{"compound": "Fe2Ni", "space_group": "P-3m1", "system": "in the unit cell of NiAl2", "method": "RPBE", "density of states within about 0.2 eV of the Fermi level [states/eV per atom]": 1.091, "mean Fermi velocity [10⁵ m/s]": 2.600, "spin polarisation near the Fermi level [%]": -71.51, "largest spin moment on one atom [μB]": 2.896}
{"compound": "SnMn3", "space_group": "P6_3/mmc", "system": "+1% (0001) biaxial strain, out-of-plane dimension fixed", "method": "GGA-PBE", "remark": "doubtful", "density of states within about 0.2 eV of the Fermi level [states/eV per atom]": 0.815, "spin polarisation near the Fermi level [%]": -10.01}
{"compound": "PtHfSi2", "space_group": "Pmn2_1", "method": "GGA-PBE", "density of states within about 0.2 eV of the Fermi level [states/eV per atom]": 0.300}
{"compound": "Cr2LaKO6", "space_group": "P4/mmm", "method": "DFT-LDA", "density of states within about 0.2 eV of the Fermi level [states/eV per atom]": 0.512, "spin polarisation near the Fermi level [%]": 99.43, "largest spin moment on one atom [μB]": 2.017}
{"compound": "PdPtNb6", "space_group": "P4/mmm", "system": "in the unit cell of V6PtPd", "method": "GGA-PBE", "density of states within about 0.2 eV of the Fermi level [states/eV per atom]": 0.797}
{"compound": "hexagonal close-packed Zr", "method": "RPBE", "density of states within about 0.2 eV of the Fermi level [states/eV per atom]": 0.990, "mean Fermi velocity [10⁵ m/s]": 3.395}
{"compound": "Co3Mn", "space_group": "P4/mmm", "method": "r2SCAN+rVV10", "density of states within about 0.2 eV of the Fermi level [states/eV per atom]": 0.759, "mean Fermi velocity [10⁵ m/s]": 2.909, "spin polarisation near the Fermi level [%]": -64.71, "largest spin moment on one atom [μB]": 3.317, "lab value": "Co0.75Mn0.25 (alloy, Fm-3m): ordered moment 0.6 μB (for Co, average moment)"}
{"compound": "NbW2Mo2", "space_group": "Fmmm", "method": "SCAN", "density of states within about 0.2 eV of the Fermi level [states/eV per atom]": 0.452}
{"compound": "Ta", "space_group": "Fm-3m", "method": "GGA-PBE", "density of states within about 0.2 eV of the Fermi level [states/eV per atom]": 1.226, "mean Fermi velocity [10⁵ m/s]": 5.523, "energy relative to the P42/mnm structure [meV/atom]": 243.1}
{"compound": "Mo2W3", "space_group": "Fmmm", "system": "-3.6% (100) biaxial strain, out-of-plane dimension fixed", "method": "GGA-PBE", "density of states within about 0.2 eV of the Fermi level [states/eV per atom]": 0.501, "energy relative to the unstrained cell [meV/atom]": 97.68, "mean in-plane stress, positive in tension [GPa]": -29.23}
{"compound": "Fe2Co3Pt3", "space_group": "Fmmm", "method": "r²SCAN", "density of states within about 0.2 eV of the Fermi level [states/eV per atom]": 0.508, "spin polarisation near the Fermi level [%]": -52.34, "largest spin moment on one atom [μB]": 3.290}
{"compound": "Fe4TiLaSi4", "space_group": "C2/m", "system": "uniaxially strained by +3% along [010]", "method": "BLYP", "density of states within about 0.2 eV of the Fermi level [states/eV per atom]": 0.835}
{"compound": "Al2GaScSb4", "space_group": "P4/mmm", "method": "rSCAN", "density of states within about 0.2 eV of the Fermi level [states/eV per atom]": 0.459}
{"compound": "Ti5Te4", "space_group": "I4/m", "system": "pressure: 2 GPa", "method": "GGA-PBEsol", "density of states within about 0.2 eV of the Fermi level [states/eV per atom]": 0.742}
{"compound": "NbMoN2", "space_group": "P-6m2", "system": "uniaxially strained by +0.8% along [0001]", "method": "revPBE", "density of states within about 0.2 eV of the Fermi level [states/eV per atom]": 0.490, "mean Fermi velocity [10⁵ m/s]": 3.708}
{"compound": "BiPd2SrP", "space_group": "I4mm", "method": "DFT-LDA", "density of states within about 0.2 eV of the Fermi level [states/eV per atom]": 0.449}
{"compound": "CoSc3B2C2", "space_group": "Imm2", "method": "DFT-LDA", "density of states within about 0.2 eV of the Fermi level [states/eV per atom]": 0.654}
{"compound": "ScBN2", "space_group": "P-3m1", "system": "in the unit cell of AlBN2", "method": "rVV10", "remark": "doubtful", "density of states within about 0.2 eV of the Fermi level [states/eV per atom]": 0.532}
{"compound": "BaZrAl6", "space_group": "P4/mmm", "method": "GGA-PBE", "density of states within about 0.2 eV of the Fermi level [states/eV per atom]": 0.395}
{"compound": "SnZrTe4", "system": "isolated sheet, ε_biax = +1.6% in plane", "method": "GGA-PBEsol", "remark": "doubtful", "density of states within about 0.2 eV of the Fermi level [states/eV per atom]": 0.329}
{"compound": "TaSi", "space_group": "P63/mmc", "system": "at 3 GPa", "method": "GGA-PBEsol", "density of states within about 0.2 eV of the Fermi level [states/eV per atom]": 0.797}
{"compound": "La2FeSnS6", "space_group": "Fm-3m", "method": "RPBE", "density of states within about 0.2 eV of the Fermi level [states/eV per atom]": 0.626, "spin polarisation near the Fermi level [%]": -81.27, "largest spin moment on one atom [μB]": 1.518}
{"compound": "CoSc6Te2", "space_group": "P-62m", "system": "uniaxially strained by -1% along [0001]", "method": "DFT-LDA", "density of states within about 0.2 eV of the Fermi level [states/eV per atom]": 1.257}
{"compound": "NbV2N3", "space_group": "P-6", "method": "GGA-PBEsol", "density of states within about 0.2 eV of the Fermi level [states/eV per atom]": 0.281}
{"compound": "La2Pd3IrSi4", "space_group": "P4mm", "system": "on the lattice of La2Pd3IrGe4", "method": "GGA-PBE", "density of states within about 0.2 eV of the Fermi level [states/eV per atom]": 0.579}
{"compound": "Fe4P", "space_group": "Pm-3m", "method": "DFT-LDA", "remark": "doubtful", "density of states within about 0.2 eV of the Fermi level [states/eV per atom]": 0.912, "spin polarisation near the Fermi level [%]": -57.31, "elastic constant C11 [GPa]": 426.8}
{"compound": "WAg", "space_group": "R-3m", "method": "GGA-PBEsol", "density of states within about 0.2 eV of the Fermi level [states/eV per atom]": 0.651, "mean Fermi velocity [10⁵ m/s]": 5.857, "energy relative to the Cmmm structure [meV/atom]": -58.99}
{"compound": "Ni4SiGe3", "space_group": "Pm", "method": "GGA-PBE", "density of states within about 0.2 eV of the Fermi level [states/eV per atom]": 0.267}
{"compound": "NbTa2VC4", "space_group": "Pmm2", "system": "uniaxially strained by -1.5% along [100]", "method": "r2SCAN+rVV10", "remark": "doubtful: the average over energy may be far from the value at the Fermi level itself, and can even change the other way", "density of states within about 0.2 eV of the Fermi level [states/eV per atom]": 0.392}
{"compound": "MoW6", "space_group": "Fmmm", "method": "r2SCAN+rVV10", "density of states within about 0.2 eV of the Fermi level [states/eV per atom]": 0.412}
{"compound": "C54 TiGe2", "system": "+4.5% shear, axes [001] and [010]", "method": "optB88-vdW", "density of states within about 0.2 eV of the Fermi level [states/eV per atom]": 0.362}
{"compound": "Al2Ni", "space_group": "Immm", "system": "(001) in-plane biaxial strain of -0.8%", "method": "GGA-PBE", "density of states within about 0.2 eV of the Fermi level [states/eV per atom]": 0.281, "mean Fermi velocity [10⁵ m/s]": 7.493, "energy relative to the unstrained cell [meV/atom]": 0.967, "mean in-plane stress, positive in tension [GPa]": -1.121}